DFT results

Measurements on MgZn2O3 (alloy, P63mc) find a band gap of 3.99 eV (film, optical transmission). At the TASK level, MgZn2O3 (P-3m1, trigonal) shows a calculated E_gap of 3.6 eV.